Calculated properties

Within LDA, tetragonal ordered Ba0.5Sr0.25Ca0.25TiO3 (space group I4/mmm, no. 139) (-2% biaxial strain in the (110) plane) is found to have a computed band-gap energy of 1.81 eV.

Within r²SCAN, hexagonal LuLaRu6Si4 (space group P6/mmm, no. 191) (at 1.5 GPa) is found to have a volume change of -0.767 %.

trigonal ordered Cd0.5Zn0.5O (space group P3m1, no. 156) (+1.5% biaxial strain in the (0001) plane) was studied in PBE, where its strain along the (0001) plane normal equals -1.427 %.

HfTi3O8 (space group Immm) (+3.6% biaxial strain in the (001) plane) was studied in PET-MAD-S 1.6 (machine-learned potential), where its E(ε) − E(0) equals 49.86 meV atom⁻¹ and its mean in-plane stress σ_∥ (positive = tensile) equals 19.12 GPa.

rhombohedral ScBN2 (space group R-3m, no. 166) was studied in PBE (remark: doubtful: the gap is so narrow that the bands may be crossed or inverted), where its computed E_g (direct) equals 2.007 eV.

Within PBEsol, 21R-silicon carbide (+3% uniaxial strain along [1-100]) is found to have a volume of 10.6 Å³/atom. Measurements on unstrained SiC (P3m1) find a volume of 10.34 Å³/atom (diffraction).

trigonal NbZr2Mo3N6 (space group P3m1, no. 156) was studied in r²SCAN, where its volume equals 11.0 Å³/atom.

Cs2ClBr (space group P4mm) was studied in PET-OMAD-S (machine-learned potential), where its bulk modulus equals 17 GPa.